Computed values

compound	symmetry	case	functional	remark	result	lab value
A15 Nb3Si	Pm-3n, no. 223	-	r2SCAN meta-GGA	-	bulk modulus K 186 GPa	-
Pb9TiO11	P4	-	r²SCAN+rVV10	-	bulk modulus K 34 GPa	-
tetragonal WPt	P4/mmm, no. 123	-	r2SCAN meta-GGA	-	G 158 GPa; elastic modulus 406 GPa	-
orthorhombic InSiAs	Imm2, no. 44	-	r2SCAN meta-GGA	-	electronic dielectric permittivity εel (r2SCAN meta-GGA) 12.45	-
Mg3Ag4In	R-3m	(01-18) surface	r2SCAN meta-GGA	on (01−18), next to Ag	r2SCAN energy of H2 fragments coadsorbed on neighboring sites 0.01 eV	-
orthorhombic Sc3Sb(010) surface	Cmcm, no. 63	-	r²SCAN+rVV10	-	work function φ 2.8 eV	-
monoclinic LaY7O12	C2/c, no. 15	-	r2SCAN meta-GGA	-	volume per atom 15 Å³/atom	-
tetragonal ordered Mg0.25Hg0.25Cd0.5Se(102) surface	I-42m, no. 121	-	r²SCAN+rVV10	-	IP 6.0 eV	-
hexagonal Sc3Rh3SiP2	P-62m, no. 189	-	r2SCAN meta-GGA	-	volume per atom 15 Å³/atom	-
rhombohedral CdInSbTe	R3m, no. 160	-	G0W0 from r²SCAN, before the exciton	-	calculated QP gap Eg (G₀W₀, no e–h interaction) 0.69 eV	-
monoclinic ZnZrNb2O8	P2, no. 3	-	r2SCAN meta-GGA	-	enthalpy of formation -2.9 eV/atom	-
tetragonal MgBe4Te5	I-4m2, no. 119	-	r²SCAN+rVV10	-	enthalpy of formation -0.5 eV/atom	-
monoclinic Ba2SiSe2S2	P21/m, no. 11	-	r2SCAN meta-GGA	-	volume per atom 29 Å³/atom	-
monoclinic Hf6C5N(10-1) surface	C2/m, no. 12	-	DFT (PBEsol)	-	specific surface energy 1.9 J/m^2	-
α-Ti	P63/mmc	-	r²SCAN, quasi-harmonic to first order	-	r²SCAN orientation-averaged coefficient of linear thermal expansion at 300 K 7.5 10⁻⁶/K; average linear thermal expansion coefficient from 300 to 1000 K calculated with r2SCAN 8.2 10⁻⁶/K; r2SCAN Grüneisen parameter γ at 300 K 1.15; r2SCAN thermal pressure coefficient at 300 K 2.61 MPa/K	linear thermal expansion coefficient 8.8 10⁻⁶/K (298 to 373 K), Grüneisen parameter 1.09
double perovskite Ba2CaTeO6	-	-	an estimate of Ce³⁺'s light (r²SCAN+U ΔSCF and a learned potential's force constants)	-	predicted Stokes shift ΔS of the Ce³⁺ activator 0.32 eV; estimated bandwidth of each component of the Ce³⁺ emission doublet at 300 K 274 meV	-
ReB2-type manganese diboride	-	-	r2SCAN meta-GGA	-	largest atomic magnetic moment 0.60 μ_B; Js 0.00 T; magnitude of the spin polarization at the Fermi level 0.00 %; energy advantage of parallel spin alignment over the best alternative arrangement -11 meV per magnetic atom	MnB2 (AlB2 type, P6/mmm): saturation moment per atom 0.0833 μB (bulk magnetic measurements); MnB2 (P6/mmm): ordered moment 2.6 μB (powder, for Mn, neutron diffraction)
monoclinic NaSrYWO6	P21, no. 4	-	r2SCAN meta-GGA	-	D_calc 5.95 g cm⁻³; energy relative to competing phases 11 meV per atom; cohesive energy (E_coh) 6.16 eV/atom	-
HfO2	P42/nmc	(103) surface	r2SCAN meta-GGA	-	specific surface energy 1.4 J/m^2	-
monoclinic Ti3Ni7	C2/m, no. 12	S interstitial defect (S_{i})	r2SCAN meta-GGA	-	partial atomic volume of a single added S atom 16.0 Å³; S-induced change in net cell magnetic moment (one atom added) 0.00 μ_B	-
tetragonal Hf5IrSb2	I4/mcm, no. 140	-	r2SCAN meta-GGA	-	D_calc 13.19 g cm⁻³; energy relative to competing phases 35 meV per atom; cohesive energy (E_coh) 6.17 eV/atom; N(EF) 0.93 per eV per atom	-
tetragonal ordered PbZr0.5Ti0.5O3	P4mm, no. 99	-	r²SCAN+U	-	mass of O2 liberated in step 1 per unit mass of starting material 2.5 %	-
orthorhombic Zn2SiO5	Imm2, no. 44	-	r2SCAN meta-GGA	-	magnetic moment per atom 0.0 μB/atom	-
1T-silicon ditelluride	-	-	optB86b-vdW	-	D_calc 5.68 g cm⁻³; energy relative to competing phases 73 meV per atom; N(EF) 0.56 per eV per atom	SiTe2 (phase not stated): density 4.39 g/cm³
LaNi	Cmcm	-	r2SCAN meta-GGA	-	bulk modulus K 53 GPa	-
CoGa2S4	I-4	-	r²SCAN+rVV10	-	volume per atom 20 Å³/atom	-
orthorhombic lead carbodiimide	Pnma, no. 62	-	HSE06 hybrid DFT	-	calculated bandgap energy 2.5 eV	-
CaInF5	C2/c	(11-2) surface	the study of adsorption in HSE06 (starting from r²SCAN's structures)	-	HSE06 adsorption energy of CO -0.349 eV	-
rhombohedral Sr24Nb15O60(PO4)	R3m, no. 160	-	r2SCAN meta-GGA	-	calculated bandgap energy 4.9 eV	-
orthorhombic Nd2Au5Zn5(100) surface	Pmmm, no. 47	-	r2SCAN meta-GGA	-	specific surface energy 1.1 J/m^2	-
trigonal Bi4As2Se3	P-3m1, no. 164	-	HSE06 hybrid DFT	without spin-orbit coupling	calculated bandgap energy 0.6 eV	-
hexagonal SmPt4Al6	P-6m2, no. 187	-	r2SCAN meta-GGA	-	enthalpy of formation -1.1 eV/atom	-